DFT results

Calculations on monoclinic ThLa3PSe5 (P2_1/m) with hybrid DFT (HSE06) yield a calculated smallest direct gap of 0.71 eV.

Calculations on monoclinic Ag2Tl2TeS (P2_1/m) with hybrid DFT (HSE06) yield a calculated smallest direct gap of 1.24 eV.

With hybrid DFT (HSE06), we obtain for hexagonal BiHgK (P6_3/mmc) a formation energy of -0.36 eV per atom.

Calculations on BeCN2 (I-4m2) with DFT (r2SCAN) yield a total magnetic moment per atom of 0.00 μ_B/atom.

Calculations on SnICl (Pnma) with r2SCAN+rVV10 yield a formation energy of -0.89 eV per atom.

With DFT (r2SCAN), we obtain for hexagonal Ta3OsS6 (P6_322) a shear modulus of 93.5 GPa and a Young's modulus E of 226 GPa.

Calculations on tetragonal Fe2LaSi2 (I4/mmm) with DFT-PBE yield a volume per atom of 16.3 A^3/atom.

Calculations on defect chalcopyrite CdAl2Te4 (I-4) with r2SCAN+rVV10 yield a calculated density of 4.97 g/cc, an E_hull (compound itself excluded from the hull) of -25 meV atom⁻¹ and a crystal binding energy relative to isolated atoms of 3.24 eV per atom. In the lab, it shows a density of 5.1 g/cm³ (defect chalcopyrite (uncertain)).

With r2SCAN+U, we obtain for monoclinic Mn2CuF6 (P2_1/c) a site magnetic moment (max.) of 4.21 Bohr magnetons, a magnetisation μ0M of 0.00 T and a min(E_non-FM) − EFM of -38.9 meV per magnetic atom.

With DFT (r2SCAN), we obtain for InAgCs2I6 double perovskite a total magnetic moment per atom of 0.00 μ_B/atom.

Calculations on rhombohedral TlFr4IBr4 (R3m) with DFT (r2SCAN) yield a volume per atom of 42.5 A^3/atom.

Calculations on La2Th5O13 (R-3m) with DFT-PBE yield a volume per atom of 15.2 A^3/atom.

With DFT (r2SCAN), we obtain for orthorhombic CdErCsTe3 (Cmcm) a formation energy of -1.29 eV per atom.

With DFT-PBE, we obtain for L12 ScPt3 (Pm-3m) a shear modulus of 91.3 GPa and a Young's modulus E of 238 GPa.

Calculations on layered Li2MnO3 (C2/m) with DFT-PBE yield a total magnetic moment per atom of 0.00 μ_B/atom.

With r2SCAN+rVV10, we obtain for tetragonal CrMnCs2Cl6 (I4/mmm) a volume per atom of 26.2 A^3/atom.

With hybrid DFT (HSE06), we obtain for cubic Be2LaH7 (Pa-3) a calculated bandgap of 4.41 eV.

With r2SCAN+D4, we obtain for monoclinic BiBrF8 (P2/c) a volume per atom of 16.2 A^3/atom.

With DFT (r2SCAN), we obtain for tetragonal LaTlLi2O4 (I-42m) a calculated smallest direct gap of 2.41 eV.

Calculations on orthorhombic MnO (Cmc2_1) with r2SCAN+U yield a volume per atom of 13.2 A^3/atom. Experimentally, MnO (Fm-3m) has a volume of 10.97 Å³/atom (diffraction).

Calculations on CsCrCl3 (I4/mcm) with r2SCAN+U yield a site magnetic moment (max.) of 3.48 Bohr magnetons, a magnetisation μ0M of 0.35 T and a min(E_non-FM) − EFM of 1 meV per magnetic atom. When CsCrCl3 (phase not stated) is measured, the ordered moment is 3.2 μB (for Cr, neutron diffraction).

Calculations on hexagonal Ag3Cu2La (P6/mmm) with DFT (r2SCAN) yield a calculated bandgap of 0.00 eV.

Calculations on tetragonal MgTlLiTe2 (P4_2/mmc) with DFT (r2SCAN) yield a total magnetic moment per atom of 0.00 μ_B/atom.

With DFT (r2SCAN), we obtain for tetragonal SrBa2TeO6 (I4/m) a calculated bandgap of 4.26 eV.